Computed values

| Crystal | Space group | Case | Method | Remark | Formation energy [eV atom⁻¹] | observed |
|---|---|---|---|---|---|---|
| CaCu2O3 | Pmmn | - | r²SCAN | doubtful: it includes the strain energy of another functional's geometry | -1.56 | - |
| Zn2HfGeO6 | R3 | - | WC | - | -2.12 | - |
| demicheleite-(I) (bismuth sulfoiodide) | - | - | MACE-MPA-0+D3(BJ) (machine-learned potential) | - | -0.67 | formation enthalpy = -121.2 kJ/mol (powder, 298 K, EMF with an ionic-liquid electrolyte) |
| HfZr2MoB8 | Pmmm | - | SevenNet-0 (machine-learned potential) | - | -0.85 | - |
| dinickel boride | I4/mcm | - | LDA | doubtful: it includes the strain energy of another functional's geometry | -0.32 | formation enthalpy = -63.8 kJ/mol (tetragonal, 298 K) |
| LaPd2As2 | I4/mmm | - | PBE | doubtful: it includes the strain energy of another functional's geometry | -0.85 | - |
| GeSb2Se2Te2 | R3m | - | rev-vdW-DF2 | - | -0.19 | - |
| Cs2Mg2Br3I3 | P-6m2 | - | PET-OMat-S (machine-learned potential) | - | -1.59 | - |
| CSi3 | P3m1 | - | LDA | doubtful: it includes the strain energy of another functional's geometry | 0.31 | - |
| SnSSe | P3m1 | - | optB88-vdW | - | -0.38 | - |
| FeMo2Ni2 | C2/m | - | PET-OMat-S (machine-learned potential) | not the ground state | 0.01 | - |
| Zr2CN | P4/mmm | - | PET-MAD-S 1.6 (machine-learned potential) | - | -1.57 | - |
| HfTa2C3 | Immm | - | PBEsol | - | -0.82 | - |
| HfTiGe2Si2 | F222 | - | LDA | doubtful: it includes the strain energy of another functional's geometry | -0.55 | - |
| NaLiTaNbO6 | R3 | - | SCAN | doubtful: it includes the strain energy of another functional's geometry | -2.88 | - |
| Y6I5Cl | - | nanosheet | r²SCAN | - | -1.24 | - |